formula & space group & system & method & remark & result & experiment \\
\hline
orthorhombic iron(II) disulfide & - & - & SevenNet-l3i5 (machine-learned potential) & - & cell volume per atom 13.6 A^3/atom & volume = 13.61 Å³/atom (diffraction) \\
Ag$_{2}$GaFeTe$_{4}$ (silver gallium iron telluride) & I$\bar{4}$ & - & PET-OMat-S (machine-learned potential) & - & elastic tensor component C$_{44}$ 15.29 GPa & - \\
S (sulphur) & P3$_{2}$21 & external pressure of 4.5 GPa & PBE+D3(BJ) & - & electron effective mass m* 0.82 m_e & - \\
β-molybdenum digermanide & - & - & PBEsol & - & lattice constant a 3.297 Å; cell length c 8.190 Å; density 9.000 g/cm3; average nearest-neighbour interatomic distance 2.666 Å; minimum first-shell coordination distance d$_{min}$ of Ge 2.657 Å; maximum first-shell bond length around germanium 2.767 Å & a = 3.313, c = 8.195 Å (β, X-ray diffraction), density = 8.91 g/cm³ (β, MoSi2 type, calculated from X-ray cell) \\
CuAu-ordered Ga$_{0.5}$Al$_{0.5}$N & - & - & r²SCAN+rVV10 & - & Θ$_{D}$ (elastic) 751.5 K & - \\
Zn$_{4}$Hg$_{2}$Se$_{3}$Te$_{3}$ & P3m1 & +2.25% [11$\bar{2}$0]/[0001] shear strain & PBEsol & - & lowest optical-branch frequency at the BZ center (negative for an imaginary mode) 18.92 cm-1 & - \\
layered lithium niobite & - & external pressure of 3 GPa & HSE06@PBE & - & theoretical VBM–CBM gap 2.43 eV & - \\
InTaSe$_{4}$ (indium tantalum selenide) & Cmmm & - & MACE-MPA-0 (machine-learned potential) & - & cell volume per atom 26.4 A^3/atom & - \\
ordered Ge$_{0.75}$Si$_{1.25}$C & P3m1 & external pressure of 4.5 GPa & PBE & doubtful: the k-mesh, or the interpolation on it, may be too coarse & N(E) within ~0.4 eV of E$_{F}$ 0.289 states/eV per atom & - \\
Ag2PbSi & P63/mmc & - & PBEsol & - & N(E) within ~0.2 eV of E$_{F}$ 0.344 states/eV per atom & - \\
CuPt-ordered In$_{0.5}$Al$_{0.5}$P & - & under biaxial strain of -4.5% in the (0001) plane & PBE & - & strain energy E$_{s}$ 48.47 meV atom⁻¹; average in-plane stress (tensile positive) -7.742 GPa & - \\
Al$_{4}$HfZrC$_{5}$ (aluminum hafnium zirconium carbide) & R3m & under biaxial strain of -1% in the (0001) plane & PBEsol & - & N(E) within ~0.4 eV of E$_{F}$ 0.156 states/eV per atom; strain energy E$_{s}$ 3.595 meV atom⁻¹; average in-plane stress (tensile positive) -4.950 GPa & - \\
PbSi$_{9}$ (lead silicide) & R3m & - & PET-OMat-S (machine-learned potential) & - & G$_{Hill}$ 44.69 GPa; VRH Young's modulus 111.4 GPa; elastic tensor component C$_{11}$ 137.4 GPa; elastic tensor component C$_{12}$ 39.90 GPa; elastic tensor component C$_{13}$ 39.65 GPa; elastic tensor component C$_{33}$ 147.2 GPa & - \\
CdGe$_{2}$Br$_{6}$ & P$\bar{3}$m1 & - & LDA & - & cell volume per atom 27.4 A^3/atom & - \\
HfMo$_{2}$N$_{3}$ (hafnium molybdenum nitride) & P$\bar{6}$m2 & - & PBE & - & cell volume per atom 10.7 A^3/atom & - \\
In$_{2}$CrO$_{5}$ (indium chromium oxide) & Cmcm & - & PBE+U & - & maximum site-projected spin moment 2.170 μ_B & - \\
Mn3Ge & P63/mmc & +3.6% biaxial strain in the (10-10) plane, other dimensions held & PBE & - & net magnetic moment μ 1.39 μB/atom & unstrained Mn3Ge (D0_22, I4/mmm): saturation moment per atom = 0.23 μB (298 K, composition Mn3.4Ge) \\
InScSe$_{2}$Te & - & 2D sheet & PBE & doubtful & E$_{vac}$ − E$_{VBM}$ 5.04 eV & - \\
W2SeTe3 & P3m1 & -2.4% biaxial strain in the (0001) plane & HSE06@PBE & - & theoretical minimum direct band gap 1.470 eV & - \\
cubic double perovskite GaSr$_{2}$SbO$_{6}$ & - & biaxially strained by +2% in the (110) plane, cell otherwise fixed & PBEsol & - & average nearest-neighbour interatomic distance 2.150 Å; minimum first-shell coordination distance d$_{min}$ of O 1.985 Å; maximum first-shell bond length around oxygen 2.018 Å & - \\
WSe3 & P4/ncc & - & r2SCAN & - & density 5.806 g/cm3; average nearest-neighbour interatomic distance 2.350 Å; lattice constant a 6.193 Å; cell length c 12.55 Å; mean first-shell distance ⟨R⟩ for the Se site 2.416 Å & - \\
Cd$_{2}$ZnCl$_{6}$ (cadmium zinc chloride) & C2/m & - & r²SCAN+D3(BJ) & - & theoretical VBM–CBM gap 4.23 eV & - \\
ZnAl2S4 & Fd-3m & - & PBE & - & density 3.206 g/cm3; average nearest-neighbour interatomic distance 2.374 Å; lattice constant a 10.09 Å; average distance from the Zn site to its 4 nearest neighbors 2.353 Å & density = 3.29 g/cm³ (spinel, X-ray density), a = 9.968 Å (spinel) \\
VN (vanadium mononitride) & P$\bar{6}$2m & - & PET-OMat-S (machine-learned potential) & - & formation energy per atom -1.01 eV/atom & VN (Fm-3m): formation enthalpy = -217.1 kJ/mol (combustion calorimetry) \\
SnSi4C5 & P3m1 & - & PBE & - & harmonic mean of the directional hole effective masses 0.598 m_e & - \\
Pd5CoSi2Ge & Amm2 & -1% uniaxial strain along [100] & LDA & - & N(E) within ~0.2 eV of E$_{F}$ 0.443 states/eV per atom & - \\
CuCrSnS$_{4}$ (copper chromium tin sulfide) & Imma & +1.5% [100]/[001] shear strain & PET-OMat-S (machine-learned potential) & - & strain energy E$_{s}$ 0.691 meV atom⁻¹; shear stress 0.738 GPa & - \\
MoSe$_{2}$ (molybdenum diselenide) & - & 2D sheet, +0.75% in-plane biaxial strain & MS2 & - & E$_{vac}$ − E$_{VBM}$ 5.52 eV & - \\
ferroelectric LN & R3c & under biaxial strain of -3% in the (11$\bar{2}$0) plane & PBEsol & - & strain energy E$_{s}$ 16.48 meV atom⁻¹; average in-plane stress (tensile positive) -8.347 GPa & - \\
Mn$_{6}$AgZnN$_{2}$ (manganese silver zinc nitride) & P4/mmm & - & SevenNet-0 (machine-learned potential) & - & cell volume per atom 12.0 A^3/atom & - \\
BaPd2P2 & P4/mmm & on the lattice of BaPd2As2 & PBE & - & theoretical VBM–CBM gap 0.00 eV & - \\
zinc-blende aluminum arsenide & - & - & LDA & - & bulk modulus B 76 GPa & bulk modulus = 77 GPa (zincblende) \\